DFT results

C10H8Br2F2Sb2Pt (P-1), (100) in-plane biaxial strain of +2%, no out-of-plane cell relaxation by r2SCAN+D3(BJ) → calculated smallest direct gap 0.435 eV
strontium calcium molybdenum nitride (SrCa2MoN4) (Pmn21), at a pressure of 4 GPa by N12 → calculated smallest direct gap 2.681 eV
wolframite InNbO4, +1.6% [100] uniaxial strain, lateral dimensions fixed by WC → calculated smallest direct gap 3.195 eV
strontium oxide (SrO) (P63/mmc) by HSE06 → calculated smallest direct gap 4.511 eV, median energy of the optical transitions 10.01 eV; vs measured: SrO (NaCl type, Fm-3m): smallest direct gap 5.79 eV (single crystal, 2 K, direct gap at X point)
argyrodite BrLi6O5P, +0.5% (001) biaxial strain by DD-PBE0 → calculated smallest direct gap 8.670 eV
F2Xe (I4/mmm), +0.75% [001] uniaxial strain by DD-PBE0 → calculated smallest direct gap 7.296 eV
BrHHfSe (R3m) by DD-RSH-CAM → calculated smallest direct gap 3.192 eV
B3NP2 (P3m1) by B3LYP → calculated smallest direct gap 2.725 eV
Zr3Pd4Sb2As2 (I-42m) by HSE06 → calculated smallest direct gap 1.343 eV
ordered Cd0.2Mg0.4Zn0.4Se0.2Te0.8 (Cm) by HSE06 → calculated smallest direct gap 1.715 eV
Kr (Fm-3m) by HSE06+D3 → calculated smallest direct gap 8.644 eV, hole mass (harmonic mean over directions) 2.830 m_e, shear modulus (Hill average) 0.88 GPa, Young's modulus (Hill average) 2.24 GPa, elastic constant C11 2.30 GPa, elastic constant C12 1.31 GPa; vs measured: Kr (solid, Fm-3m): band gap 11.6 eV (single crystal)
Cu2CdGeTe4 (I-42m), +1% uniaxial strain along [001] by HSE06 → calculated smallest direct gap 0.673 eV
Cl (Cmce) by HSE06+D3 → calculated smallest direct gap 4.414 eV
magnesium zirconium fluoride (MgZrF6) (P4/mmm), +0.8% (001) biaxial strain by PBE0 → calculated smallest direct gap 3.067 eV, energy relative to the unstrained cell 1.657 meV/atom, mean in-plane stress, positive in tension 1.922 GPa
AgCdGaSeTe2 (Cc), -1.5% (100) biaxial strain by PBEsol (remark: doubtful: the gap is so narrow that the bands may be crossed or inverted) → calculated smallest direct gap 0.128 eV
Cs4CuKO2Te (P4/mmm), with the lattice vectors of Cs4KCuO2Se by evGW0@r2SCAN → calculated smallest direct gap 2.058 eV
ilmenite-type ZnSnO3 (R-3), at 10 GPa by QSGW → calculated smallest direct gap 5.029 eV; vs measured: ZnSnO3 (R-3) at ambient pressure: band gap 3.7 eV (powder, optical absorption)
N3OTaY2 (Immm) by HSE06 → calculated smallest direct gap 1.212 eV
sodium beryllium tin phosphide (Na2BeSnP2) (P3m1) by WC → calculated smallest direct gap 1.452 eV
Ag2HgS4Si (Pmn21), -1.5% (001) biaxial strain by HSE06 → calculated smallest direct gap 1.735 eV, median energy of the optical transitions 6.811 eV, energy relative to the unstrained cell 3.512 meV/atom, mean in-plane stress, positive in tension -1.376 GPa
BiISe (P21/m), (100) in-plane biaxial strain of +1%, no out-of-plane cell relaxation by HSE06+D3(BJ) → calculated smallest direct gap 2.136 eV; vs measured: BiISe (Pnma): smallest direct gap 1.39 eV (film, room-temperature photoluminescence peak)
AlMg2NaS3Se (Cm), +1% (010) biaxial strain by GLLB-SC → calculated smallest direct gap 5.864 eV
Ge4SPoTe2 (Fmm2), +1.6% biaxial strain in the (001) plane by HSE06 → calculated smallest direct gap 0.567 eV, energy relative to the unstrained cell 3.322 meV/atom, mean in-plane stress, positive in tension 1.260 GPa
ordered Mg0.75Hg0.25Se0.5Te0.5 (Amm2) by GAM → calculated smallest direct gap 1.014 eV